1. Cu$_{2}$SiTe$_{3}$ in Cm: hybrid DFT (HSE06) average volume per atom 26.3 Å3/atom
2. HfPt$_{2}$Si$_{2}$ in I4/mmm: DFT (PBEsol) average volume per atom 15.7 Å3/atom
3. CaInOSr$_{2}$ in P4/mmm: MACE-MPA-0 (machine-learned potential) average volume per atom 26.9 Å3/atom
4. C$_{6}$CdCs$_{2}$FeN$_{6}$ in Fm$\bar{3}$m, P = 8 GPa: mBEEF average volume per atom 17.4 Å3/atom
5. AlCu$_{2}$O$_{4}$Sc in P$\bar{3}$m1: DFT (r2SCAN) average volume per atom 11.3 Å3/atom
6. A15 AuNb$_{3}$, (111) biaxial strain, ε = -1.5%: PET-OMat-S (machine-learned potential) average volume per atom 17.9 Å3/atom [lab value: unstrained AuNb3 (Pm-3n): volume 17.56 Å³/atom (diffraction)]
7. C$_{2}$Cl$_{4}$S$_{2}$ in P2$_{1}$/c, P = 3 GPa: HSE06+D3(BJ) average volume per atom 18.5 Å3/atom
8. cubic BaSnO3 in Pm-3m: WC average volume per atom 14.3 Å3/atom [lab value: volume 13.87 Å³/atom (diffraction)]
9. HfCo3B in Pm-3m: HISS average volume per atom 10.8 Å3/atom
10. Cl$_{5}$CrLi$_{2}$O in Cm: DFT (r2SCAN) average volume per atom 22.3 Å3/atom
11. Pd$_{3}$S$_{2}$Sn$_{2}$ in R$\bar{3}$m: DFT (r2SCAN) average volume per atom 19.5 Å3/atom
12. TiNbMoGa in P4mm: r²SCAN+rVV10 average volume per atom 16.1 Å3/atom
13. ordered Zn$_{0.5}$Cd$_{0.5}$Te in P$\bar{4}$m2: DFT (PBEsol) average volume per atom 30.9 Å3/atom
14. ordered Hf$_{2}$Zr$_{0.5}$Ti$_{0.5}$N$_{2}$ in P2/m: HSE12+SOC average volume per atom 13.4 Å3/atom
15. Ca2Ag3AuIn2 in P-4m2: DFT (PBEsol) average volume per atom 20.7 Å3/atom
16. AgAl$_{4}$Y in Immm: SG4 average volume per atom 18.9 Å3/atom
17. Bi$_{2}$Te$_{3}$ in R$\bar{3}$c: PET-OMAD-S (machine-learned potential) average volume per atom 37.3 Å3/atom [lab value: Bi2Te3 (R-3m): volume 33.95 Å³/atom (diffraction)]
18. Si$_{6}$TiVW in P2: PET-OMAD-S (machine-learned potential) average volume per atom 13.2 Å3/atom
19. HgLi2GeS2Te2 in Fmm2: MACE-MPA-0 (machine-learned potential) average volume per atom 27.3 Å3/atom
20. ZrPd2O6 in P-31m, +1% uniaxial strain along [1-100]: SevenNet-l3i5 (machine-learned potential) average volume per atom 11.9 Å3/atom
21. ordered Mg$_{0.5}$Cd$_{0.5}$Se$_{0.5}$Te$_{0.5}$ in R3m: MS0 average volume per atom 30.7 Å3/atom
22. V2Tl in I4/mmm: MACE-MPA-0 (machine-learned potential) average volume per atom 16.3 Å3/atom
23. GaHf$_{2}$Ni in P4/mmm: hybrid DFT (HSE06) average volume per atom 17.0 Å3/atom
24. MgSSeSr in R3m: DFT (PBEsol) average volume per atom 23.2 Å3/atom